When a Zn substitutional on In (site 1 of 4) in In2AlAs3 (indium aluminum arsenide) [P1, no. 1] (sublattice concentration 1/12) is calculated with DFT (r2SCAN), the calculated widest gap near the Fermi level is 0.797 eV and the calculated gap between filled and empty levels is 0.000 eV.
When LiCu2TaSe4 (lithium copper tantalum selenide) [P-42m, no. 111] is calculated with sX-LDA, the calculated widest gap near the Fermi level is 2.130 eV and the calculated gap between filled and empty levels is 2.130 eV.
We ran DD-r²SCANH on an Ag substitutional on Cu in CuNa5O2S [P4/mmm, no. 123] (sublattice concentration 1/4) and found that its calculated widest gap near the Fermi level is 4.388 eV and its calculated gap between filled and empty levels is 4.388 eV.
When NaCr3O8 (sodium chromium oxide) [C2/m, no. 12] is calculated with hybrid DFT (HSE06), the calculated widest gap near the Fermi level is 2.942 eV, the calculated gap between filled and empty levels is 2.942 eV and the largest spin moment on one atom is 2.536 μB.
When a neutral interstitial Li atom in Al3In3P5Sb [Cm, no. 8] (36 atoms per supercell) is calculated with r²SCAN+D3(BJ), the calculated widest gap near the Fermi level is 1.227 eV and the calculated gap between filled and empty levels is 0.000 eV.
When a Sb substitutional on Ge (site 1 of 5) in Ge5Si7 [Pm, no. 6] (sublattice concentration 1/10) is calculated with DFT (PBEsol), the calculated widest gap near the Fermi level is 0.279 eV and the calculated gap between filled and empty levels is 0.000 eV.
Experiment gives undoped V2Ni3O8 (Kagome staircase, Cmce) a band gap of 2.29 eV (single crystal, 300 K, optical absorption). When a Fe substitutional on Ni (site 2 of 2) in kagome-staircase V2Ni3O8 (sublattice concentration 1/6) is calculated with r²SCAN+rVV10, the calculated widest gap near the Fermi level is 1.208 eV and the calculated gap between filled and empty levels is 0.066 eV.
Experimentally, undoped CaMoO4 (tetragonal scheelite, I41/a) has a band gap of 4.5 eV (single crystal, optical absorption). We ran hybrid DFT (HSE06) on H substituting for O in scheelite-type CaMoO4 [I41/a] (1 in 16) and found that its calculated widest gap near the Fermi level is 2.737 eV, its calculated gap between filled and empty levels is 2.218 eV and its net spin moment of the cell is 1 μB.